Simulation summary

Task: estimate the r²SCAN result for HoCu3Cl6 (R3, #146) (remark: without LO-TO splitting).
Answer: ω_max(Γ) 324 cm⁻¹

Task: estimate the r²SCAN result for Ti2O3S (C2, #5) (remark: without LO-TO splitting).
Answer: ω_max(Γ) 1027 cm⁻¹

Q: What does r²SCAN give for PbClF (F-43m) (remark: without LO-TO splitting)?
A: The ω_max(Γ) is 201 cm⁻¹.

Q: What does r²SCAN give for LiZnN (F-43m) (remark: without LO-TO splitting)?
A: The ω_max(Γ) is 479 cm⁻¹.

Q: What does r²SCAN+rVV10 give for SrS4O13 (C2/c) (remark: without LO-TO splitting)?
A: The ω_max(Γ) is 1418 cm⁻¹.

Q: What does r²SCAN+rVV10 give for SrPbCl4 (Pmn21, #31) (remark: without LO-TO splitting)?
A: The ω_max(Γ) is 228 cm⁻¹.

Task: estimate the r²SCAN+rVV10 result for LiGeBr3 (R-3, #148) (remark: without LO-TO splitting).
Answer: ω_max(Γ) 249 cm⁻¹

Task: estimate the r²SCAN+rVV10 result for K2MoSe4 (Pnma) (remark: without LO-TO splitting).
Answer: ω_max(Γ) 367 cm⁻¹

Q: What does r²SCAN+rVV10 give for K4PtTe2 (R-3m) (remark: without LO-TO splitting)?
A: The ω_max(Γ) is 187 cm⁻¹.

Q: What does r²SCAN+rVV10 give for CaMgGeO4 olivine (remark: without LO-TO splitting)?
A: The ω_max(Γ) is 783 cm⁻¹.

Task: estimate the r²SCAN+rVV10 result for RbBr2 (C2/m, #12) (remark: without LO-TO splitting).
Answer: ω_max(Γ) 206 cm⁻¹

Task: estimate the r²SCAN+rVV10 result for Hg2As3F (C2/c, #15) (remark: without LO-TO splitting).
Answer: ω_max(Γ) 261 cm⁻¹

Task: estimate the HSE result for SbCN3 (R-3c, #167) (remark: without LO-TO splitting).
Answer: ω_max(Γ) 1368 cm⁻¹

Task: estimate the r²SCAN result for Sm3SbO7 (Amm2, #38) (remark: without LO-TO splitting).
Answer: ω_max(Γ) 789 cm⁻¹

Q: What does r²SCAN+D4 give for Th(CN2)2 (I4/mmm, #139) (remark: without LO-TO splitting)?
A: The ω_max(Γ) is 2102 cm⁻¹.

Q: What does r²SCAN give for NaLiBr2 (Pmn21, #31) (remark: without LO-TO splitting)?
A: The ω_max(Γ) is 309 cm⁻¹.

Q: What does r²SCAN give for Ba3Nd2Y2O9 (R32, #155) (remark: without LO-TO splitting)?
A: The ω_max(Γ) is 633 cm⁻¹.

Q: What does r²SCAN give for diboron trioxide (B2O3) (P32, #145) (remark: without LO-TO splitting)?
A: The ω_max(Γ) is 1289 cm⁻¹.

Task: estimate the r²SCAN result for CsNa2Li2Cl5 (Amm2, #38) (remark: without LO-TO splitting).
Answer: ω_max(Γ) 388 cm⁻¹

Q: What does r²SCAN+rVV10 give for caesium tetrabromozincate (Cs2ZnBr4) (Pnma, #62) (remark: without LO-TO splitting)?
A: The ω_max(Γ) is 230 cm⁻¹.

Q: What does r²SCAN+rVV10 give for sodium trifluoroberyllate (NaBeF3) (P21/c, #14) (remark: without LO-TO splitting)?
A: The ω_max(Γ) is 1009 cm⁻¹.

Task: estimate the r²SCAN result for KTiF5 (P4/m, #83) (remark: without LO-TO splitting).
Answer: ω_max(Γ) 620 cm⁻¹

Task: estimate the r²SCAN result for BaCu2GeS4 (I-42m, #121) (remark: without LO-TO splitting).
Answer: ω_max(Γ) 396 cm⁻¹

In the lab, SbPO4 (P21/m) shows a highest zone-centre phonon of 1053 cm⁻¹ (monoclinic layered, powder, 300 K, Raman scattering).
Task: estimate the r²SCAN+rVV10 result for antimony orthophosphate (SbPO4) (P21/m, #11) (remark: without LO-TO splitting).
Answer: ω_max(Γ) 1105 cm⁻¹

Q: What does r²SCAN give for PbInCl3 (R3c) (remark: without LO-TO splitting)?
A: The ω_max(Γ) is 240 cm⁻¹.

Q: What does r²SCAN+rVV10 give for BaLaAgCl6 (P3, #143) (remark: without LO-TO splitting)?
A: The ω_max(Γ) is 235 cm⁻¹.

Task: estimate the r²SCAN result for Ca3BN3 (P4/mmm, #123) (remark: without LO-TO splitting).
Answer: ω_max(Γ) 1724 cm⁻¹

Q: What does r²SCAN give for Na2Be(N3)N (Aea2, #41) (remark: without LO-TO splitting)?
A: The ω_max(Γ) is 2152 cm⁻¹.

Q: What does r²SCAN+rVV10 give for BiAsTeS2 (R3m, #160) (remark: without LO-TO splitting)?
A: The ω_max(Γ) is 266 cm⁻¹.

Task: estimate the r²SCAN+rVV10 result for LuThO3I (P4/nmm, #129) (remark: without LO-TO splitting).
Answer: ω_max(Γ) 593 cm⁻¹

Task: estimate the r²SCAN result for KBi2InO6 (R3, #146) (remark: without LO-TO splitting).
Answer: ω_max(Γ) 647 cm⁻¹

Measurements on ZrO2 (monoclinic, P21/c) find a highest zone-centre phonon of 753 cm⁻¹ (powder, Raman spectroscopy).
Task: estimate the r²SCAN result for zirconium(IV) oxide (ZrO2) (P-421m, #113) (remark: without LO-TO splitting).
Answer: ω_max(Γ) 708 cm⁻¹